crystal, symmetry, system, measured, method, result
SrBiO3, P21/c, -, -, r2SCANh, calculated electronic band gap 1.36 eV
BiScSe3, P21/m, -, -, Boltzmann equation in r2SCAN+rVV10, "relative coherence contribution to the lattice thermal conductivity at 300 K (BTE, r2SCAN) 6.86 %; κ_L,max/κ_L,min at 300 K (r2SCAN, BTE) 2.64; lowest directional κ_L at 300 K (r2SCAN, phonon BTE) 1.09 W/mK; mean ratio of phonon line width to phonon frequency at 300 K (DFT-BTE, r2SCAN) 2.57 %; κ_l,avg (300 K, phonon BTE, r2SCAN) 1.97 W/mK"
PTeSe3, P21/m, -, -, r2SCAN+rVV10, volume 26.2 Å³/atom
L10 MnPt, -, -, -, "r2SCAN, from the Fermi surface", direction-averaged plasma frequency 2.62 eV
alpha-MnMoO4, C2/m, -, -, HSE06, calculated electronic band gap 3.81 eV
Pr4O4(PO4)Cl, Pmn21, -, -, the Bethe-Salpeter equation (on r2SCAN's bands), S_1 exciton binding energy (BSE) 0.823 eV; exciton singlet–triplet splitting 93.3 meV; lowest bright exciton oscillator strength for optimally polarised light 0.6 per nm³; first bright exciton's total oscillator strength 0.19 per nm³; energy of the first non-dark singlet exciton relative to the lowest singlet 0.000 meV; first bright exciton energy above S_1 102 meV
CsCu3O2, P-3m1, -, -, "r2SCAN, of the electrons alone, at long wavelengths", optical birefringence 0.557; refr. index 2.121
SrV4S8, R3m, -, -, r²SCAN, density ρ 3.50 g/cm^3; E_compound − E_competing phases 151 meV/atom; E_coh 4.58 eV per atom
CaGe2O5, Cmce, -, CaGe2O5 (P1): volume = 11.28 Å³/atom (diffraction), r²SCAN, volume 10.9 Å³/atom
huntite-type GdCr3(BO3)4, -, -, -, r²SCAN, magnetic moment per atom 0.80 μB/atom
Li2PtIn, F-43m, "wavelength: 532, thickness: 10", -, PBEsol, plasma energy (minimum over polarisation directions) 7.10 eV; intermediate-to-maximum principal plasma frequency ratio 1; 532 nm reflectivity 70 %; plasmonic quality factor −ε_1/ε_2 at 532 nm 1.56; color coordinate L* 88; color coordinate a* 0.00
NaBaSi, Cmcm, -, -, r2SCAN with the coupling to phonons, "r2SCAN electronic specific heat coefficient γ, including any spin-orbit correction 3.06 mJ/(mol K²)"